Computed values

Calculations on Co2CsP2 (#139) (uniaxial [001] strain of +0.8%) with r2SCAN yield a lattice constant a of 3.665 Å, a lattice constant c of 14.71 Å, a density of 5.256 g/cm³, a mean distance to the nearest neighbour of 2.465 Å, a shortest distance from P to its first shell of neighbours of 2.183 Å and a longest distance from P to its first shell of neighbours of 2.183 Å. Calculations on open-framework Si (Si24) with r2SCAN yield a lattice constant a of 3.829 Å, a lattice constant b of 10.71 Å, a lattice constant c of 12.68 Å, a density of 2.154 g/cm³ and a mean distance to the nearest neighbour of 2.341 Å. Measurements on Si (Cmcm) find a = 3.818, b = 10.692, c = 12.637 Å (powder X-ray diffraction, on the paper's own axes) and a density of 2.163 g/cm³ (Si24). With HSE06, we obtain for Cu2HgBr3I (P1) a lattice constant a of 5.996 Å, a lattice constant b of 5.990 Å, a lattice constant c of 7.140 Å, a density of 5.426 g/cm³, a mean distance to the nearest neighbour of 2.531 Å and a mean distance from Br to its 3 nearest neighbours of 2.556 Å. Calculations on Ta2ZnN4 (#227) with r2SCAN yield a lattice constant a of 8.728 Å, a density of 9.655 g/cm³ and a mean distance to the nearest neighbour of 2.065 Å.